DFT results

[r2SCAN] Zn2Ni4Ti3Hf3 [I4mm, #107], 44% unlike-species pairs, I4mm ordering: mean atomic volume = 15.2 Å³/atom
[r²SCANh] c-TiS2: mean atomic volume = 19.7 Å³/atom [observed: TiS2 (C2/m): volume 39.12 Å³/atom (diffraction)]
[PBEsol] Li3VSe4 [Imm2]: mean atomic volume = 24.5 Å³/atom
[PET-MAD-S 1.6 (machine-learned potential)] IrSb [F-43m, #216]: mean atomic volume = 25.7 Å³/atom
[LDA] TiCuIn2S4 [Amm2, #38]: mean atomic volume = 22.3 Å³/atom
[r2SCAN] NiSeTe [P213], at 2.5 GPa: mean atomic volume = 19.0 Å³/atom
[r2SCAN] Mo2Sr2CP2 [C2/m, #12]: mean atomic volume = 20.1 Å³/atom
[PBEsol] NbW3NiSi7 [Pmm2]: mean atomic volume = 14.9 Å³/atom
[OFR2] VMn2Ge [P4/mmm]: mean atomic volume = 11.7 Å³/atom
[Vashishta (force field)] SiO2 [P6322, #182]: mean atomic volume = 15.1 Å³/atom [observed: SiO2 (P3221): volume 13.03 Å³/atom (diffraction)]
[GFN1-xTB (tight binding)] Ge2Si2C [Imm2, #44], ε_biax = -3.6% in the (100) plane: mean atomic volume = 17.7 Å³/atom
[MACE-MPA-0 (machine-learned potential)] Hf3WSc3N8 [R-3m, #166]: mean atomic volume = 11.9 Å³/atom
[r2SCAN] SnIn7Pt4Rh2 [Pm, #6], uniaxial strain ∥ [100]: +0.8%: mean atomic volume = 20.9 Å³/atom
[r²SCAN+SOC] Sr4Zn3Ga [Pmm2]: mean atomic volume = 31.2 Å³/atom
[WC] NbIr [P4/mmm]: mean atomic volume = 15.6 Å³/atom [observed: volume 15.67 Å³/atom (diffraction)]
[PET-OMat-S (machine-learned potential)] Cu13Pd2 [P-1, #2], ε_biax = -1.5% in the (001) plane: mean atomic volume = 12.2 Å³/atom
[PET-OMAD-S (machine-learned potential)] In2Ge2S7 [Fd-3m, #227], at 6 GPa: mean atomic volume = 18.9 Å³/atom
[HSE12] SnCdAg2Se3Te [Cm, #8]: mean atomic volume = 29.4 Å³/atom
[r2SCAN] PtNb2W [Amm2, #38]: mean atomic volume = 16.7 Å³/atom
[MACE-MPA-0 (machine-learned potential)] YZr2Rh4Zn [R-3m]: mean atomic volume = 17.4 Å³/atom
[rSCAN] Li7Rh [Fm-3m, #225]: mean atomic volume = 15.8 Å³/atom
[r2SCAN] CdSn2Pb3S6 [C2/m, #12]: mean atomic volume = 25.1 Å³/atom
[EAM (force field)] AgNi [Pmma, #51]: mean atomic volume = 14.5 Å³/atom
[PET-OMAD-S (machine-learned potential)] Ir3CoGe2 [P-6m2, #187], at 2 GPa: mean atomic volume = 13.4 Å³/atom